First-principles data

Bi2SSe2 (C2/m) by HSE06+D3(BJ) → average volume per atom 27.1 Å3/atom
Ga5N2P2Sb (R3m) by DFT-HSE06 → average volume per atom 18.0 Å3/atom
PbPo (F-43m) by r2SCAN+rVV10+SOC → average volume per atom 50.1 Å3/atom; vs experimental value: PbPo (Fm-3m): volume 35.77 Å³/atom (diffraction)
Sn2GeSi2 (R-3m) by HISS → average volume per atom 25.7 Å3/atom
TiPt2Al (Fm-3m) by EAM (force field) → average volume per atom 16.3 Å3/atom
Ba5In (P4/mmm), -1.2% biaxial strain in the (100) plane by DFT-HSE06 → average volume per atom 57.2 Å3/atom
T′-phase lanthanum copper oxide, ε_biax = +3% in the (110) plane by DFT-HSE06 → average volume per atom 15.0 Å3/atom; vs experimental value: unstrained La2CuO4 (Cmce): volume 13.63 Å³/atom (diffraction)
MgZnO2 (P63mc), at a pressure of 6 GPa by DFT-r2SCAN → average volume per atom 11.4 Å3/atom
Be2SnGeP4 (I-4), ε_biax = -1.5% in the (001) plane by PET-OMat-S+D3(BJ) (machine-learned potential) → average volume per atom 17.9 Å3/atom
SnGe (F-43m), at 2 GPa by DFT-PBEsol → average volume per atom 27.5 Å3/atom
W2B3 (Imm2) by DFT-PBEsol → average volume per atom 9.6 Å3/atom
Rb4AuI2Cl (P2/m) by MACE-MPA-0+D3(BJ) (machine-learned potential) → average volume per atom 42.3 Å3/atom